Calculated properties

[HSE06] NiCo2O4 (Imma), Zn substituting for Co (6-fold site), 1 in 8 (remark: doubtful: the run may have ended in a false, metastable or unconverged electronic or spin state): substitution energy E_sub = 1.65 eV
[r2SCAN+SOC] CGe3Lu5 (No. 193): near-Fermi-level density of states (DOS, window half-width ≈ 0.4 eV) = 0.452 states/eV per atom
[PBEsol+D3(BJ)] C3NH5Br, I_{Br} center in a sheet, with 25% iodine (remark: doubtful): ionization potential = 6.47 eV
[r2SCAN] NiWO4 (P21/c): cell volume per atom = 10.8 A^3/atom; vs lab value: NiWO4 (P2/c): volume 10.65 Å³/atom (diffraction)